Calculated properties

trigonal Cd1 Cl6 Cs1 Ga1 (space group #149) / HSE / calculated lowest direct band-gap energy E<sub>dir</sub>: 5.053 eV
cubic Ca1 Cd1 Na1 Sb1 (space group #216) / MS2 / calculated lowest direct band-gap energy E<sub>dir</sub>: 0.228 eV
tetragonal ordered Cs<sub>0.5</sub>Na<sub>0.5</sub>MgSb<sub>0.25</sub>As<sub>0.75</sub> (space group #107), biaxial ε<sub>∥</sub> = -3.6%, (001) plane / HSE / calculated lowest direct band-gap energy E<sub>dir</sub>: 1.478 eV
orthorhombic ordered Si<sub>0.5</sub>Sn<sub>0.5</sub> (space group #25) / GW (G₀W₀@r²SCAN) / calculated lowest direct band-gap energy E<sub>dir</sub>: 0.945 eV
Lu2Se3 (space group R-3c) / MS2 / calculated lowest direct band-gap energy E<sub>dir</sub>: 2.471 eV
rhombohedral Na1 S1 Te1 Y1 (space group #160) / M06 / calculated lowest direct band-gap energy E<sub>dir</sub>: 3.636 eV
cubic Ba6 Hf1 O8 (space group #225) / HSEsol / calculated lowest direct band-gap energy E<sub>dir</sub>: 3.763 eV
cubic Br6 Cs2 Ti1 (space group #225) / r²SCANh / calculated lowest direct band-gap energy E<sub>dir</sub>: 2.629 eV
trigonal Be1 Mg1 S4 Zn2 (space group #156) / HSE / calculated lowest direct band-gap energy E<sub>dir</sub>: 3.928 eV
rhombohedral ordered In<sub>1.5</sub>Ga<sub>0.5</sub>O<sub>3</sub> (space group #146) / HSE / calculated lowest direct band-gap energy E<sub>dir</sub>: 3.089 eV
rhombohedral ordered In<sub>0.2</sub>Al<sub>0.8</sub>N (space group #166), pressure: 8 GPa / HSE / calculated lowest direct band-gap energy E<sub>dir</sub>: 4.891 eV [measured: In0.2Al0.8N (alloy, P63mc): band gap 4.44 eV (film, in the basal plane, 300 K, spectroscopic ellipsometry)]
1T-HfSe<sub>2</sub> / LDA / calculated lowest direct band-gap energy E<sub>dir</sub>: 1.316 eV [measured: smallest direct gap 2.02 eV (1T, reflectivity)]
Pb2Cd2S3Se (space group R-3m) / DSH+SOC / calculated lowest direct band-gap energy E<sub>dir</sub>: 1.069 eV
tetragonal As2 Mg1 (space group #98), [110]–[001] shear strain: +1.8% / PBEsol+D3(BJ) / calculated lowest direct band-gap energy E<sub>dir</sub>: 0.728 eV
monoclinic Cu2 Ge1 Mg1 Se3 Te1 (space group #8) / HSE / calculated lowest direct band-gap energy E<sub>dir</sub>: 1.123 eV
3R-WS<sub>2</sub>, pressure: 0.5 GPa / LDA / calculated lowest direct band-gap energy E<sub>dir</sub>: 1.842 eV [measured: WS2 (3R, R3m) at ambient pressure: smallest direct gap 2.06 eV (77 K, A exciton transition energy, exciton binding not added)]
orthorhombic Ba2 Bi1 K1 O5 (space group #71), biaxial ε<sub>∥</sub> = -3%, (010) plane / MN12-SX / calculated lowest direct band-gap energy E<sub>dir</sub>: 3.276 eV
orthorhombic ordered Ga<sub>0.25</sub>Al<sub>0.75</sub>As<sub>0.25</sub>Sb<sub>0.75</sub> (space group #38) / PBE0 / calculated lowest direct band-gap energy E<sub>dir</sub>: 1.162 eV
trigonal Be7 Cd1 S5 Se3 (space group #156), under biaxial strain of +1.5% in the (0001) plane, other dimensions fixed / r²SCAN / calculated lowest direct band-gap energy E<sub>dir</sub>: 2.545 eV
wurtzite ZnTe (space group P63mc), -1.2% biaxial strain in the (0001) plane / GW (G₀W₀@r²SCAN) / calculated lowest direct band-gap energy E<sub>dir</sub>: 2.504 eV [measured: ZnTe (P63mc): band gap 2.3 eV (nanostructure, micro-photoluminescence of single nanowires at room temperature)]
monoclinic BaBiO<sub>3</sub> (space group #12), under biaxial strain of +2% in the (001) plane, other dimensions fixed / HSE / calculated lowest direct band-gap energy E<sub>dir</sub>: 1.743 eV
cubic H6 Li1 Lu1 Ru1 (space group #216) / HSEsol+SOC / calculated lowest direct band-gap energy E<sub>dir</sub>: 4.029 eV
chalcopyrite CdGeP<sub>2</sub>, uniaxially strained by -1.5% along [001], zero transverse strain / MGGAC / calculated lowest direct band-gap energy E<sub>dir</sub>: 1.867 eV [measured: CdGeP2 (chalcopyrite, I-42d): band gap 1.72 eV (300 K, direct, undoped)]
orthorhombic Ca2 Cl5 Rb1 (space group #71), pressure: 1.5 GPa / GGA-PBEsol / calculated lowest direct band-gap energy E<sub>dir</sub>: 4.754 eV